monoclinic ordered In0.75Ga0.25Se (Pm, no. 6) (-2.4% uniaxial deformation along [100]) was studied in r²SCAN+D4, where its CBM effective mass equals 0.12 mₑ.
Within PBEsol, orthorhombic ordered Sn0.25Si0.75O2 (Cmmm, no. 65) is found to have a V/N of 9 Å³ per atom.
A15 Nb3Si (Pm-3n) was studied in PBE, where its V/N equals 17 Å³ per atom. As measured, Nb3Si (Pm-3m) has a volume of 18.79 Å³/atom (diffraction).
hexagonal Cd3B2Si3C2 (P-6m2, no. 187) was studied in SCAN, where its average DOS within approximately ±0.2 eV of the Fermi level equals 0.227 states/eV per atom.
Within rVV10, rhombohedral GeSc2Se2Te2 (R3m, no. 160) (+1% (0001) biaxial strain) is found to have a V/N of 28 Å³ per atom.
Within rev-vdW-DF2, TaMo2ReS8 (Pmm2) (-0.5% biaxial strain in the (010) plane) is found to have a computed lowest direct bandgap of 1.396 eV.
Within PBE, rhombohedral AlZn (R-3m, no. 166) is found to have a mass density of 4.822 g/cm^3, an average nearest-neighbor distance ⟨dNN⟩ of 2.818 angstrom, an a of 2.818 angstrom, a unit cell dimension c of 13.88 angstrom and a shortest Zn–X distance (X any atom) of 2.818 angstrom.
Within PBE+D3(BJ), rhombohedral ordered CdSe0.5Te0.5 (R3m, no. 160) (+1% (0001) biaxial strain) (remark: without LO-TO splitting) is found to have a top zone-centre optical mode of 176 cm-1.
WC-type MoN (P-6m2) (+1.6% biaxial strain in the (0001) plane) was studied in r²SCAN, where its lowest zone-centre optic mode frequency (negative when imaginary) equals 470.9 cm-1.
Within MACE-MPA-0 (machine-learned potential), tetragonal ordered W0.75Mo0.25O3 (P4, no. 75) ((001)-plane biaxial strain: +1.5%, cell clamped out of plane) is found to have a lowest zone-centre optic mode frequency (negative when imaginary) of -169.1 cm-1.
rhombohedral ordered Rb0.5Na0.5F (R-3m, no. 166) was studied in PBE, where its ε(0) equals 8.
Within optB86b-vdW, ReGe2 (C2/m) is found to have a V/N of 16 Å³ per atom.
trigonal CuLiFBr (P3m1, no. 156) was studied in PBEsol (remark: doubtful: the gap is so narrow that the bands may be inverted), where its CBM effective mass equals 0.35 mₑ.
monoclinic PdCo6 (C2/m, no. 12) (-1.2% (001) biaxial strain) was studied in PBEsol (remark: doubtful), where its total energy per atom referenced to zero strain equals 3.624 meV/atom.
cubic SnYb3O (Pm-3m, no. 221) (keeping the Sr3SnO lattice) was studied in PBEsol, where its arithmetic mean of the Voigt and Reuss shear moduli equals 27.66 GPa, its Hill-averaged Young's modulus equals 52.32 GPa, its elastic stiffness coefficient c11 equals 40.83 GPa, its elastic stiffness coefficient c12 equals 3.19 GPa and its elastic stiffness coefficient c44 equals 35.79 GPa.
alumotantite (aluminum orthotantalate) (-2% (100) biaxial strain) was studied in PBE, where its a equals 4.594 angstrom, its cell length b equals 11.16 angstrom, its unit cell dimension c equals 4.709 angstrom, its mass density equals 7.477 g/cm^3, its average nearest-neighbor distance ⟨dNN⟩ equals 1.886 angstrom and its min. Al–1NN distance equals 1.872 angstrom. In the lab, AlTaO4 (Pbcn) shows a = 4.473, b = 11.308, c = 4.775 Å (diffraction, on the paper's own axes). In the lab, unstrained AlTaO4 (alumotantite, Pbcn) shows a density of 7.47 g/cm³.